DFT results

According to DFT (PBEsol), trigonal intermetallic CoIr2 in No. 164 (biaxially strained by +1% in the (0001) plane) has a calculated band gap Eg of 0.00 eV. Experiment gives unstrained Ba2ZrTiO6 (alloy, Pm-3m) a band gap of 3.3 eV (diffuse reflectance). According to DFT-LDA, cubic Ba2ZrTiO6 (barium zirconium titanium oxide) in No. 225 (uniaxial strain ε = -0.5% along [110]) has a calculated band gap Eg of 2.37 eV. According to LAK, orthorhombic SnGeO4 in No. 65 has a calculated band gap Eg of 2.01 eV. At the r2SCAN meta-GGA level, orthorhombic sodium chromate(VI) (remark: doubtful) shows a calculated band gap Eg of 3.12 eV. At the HSE06@PBE level, InGaAlP3 in Cm (-1.5% uniaxial strain along [010]) shows a calculated band gap Eg of 2.16 eV. At the rev-vdW-DF2 level, tetragonal CuSn2ZnO4 (copper tin zinc oxide) in No. 99 shows a calculated band gap Eg of 0.00 eV. According to DFT (PBE), LaMgGe in I41md (on the lattice of LaAlGe) has a calculated band gap Eg of 0.00 eV. At the DFT-LDA level, MnRhSb6 in C2/m (on the lattice of MnCoSb6) shows a calculated band gap Eg of 0.00 eV.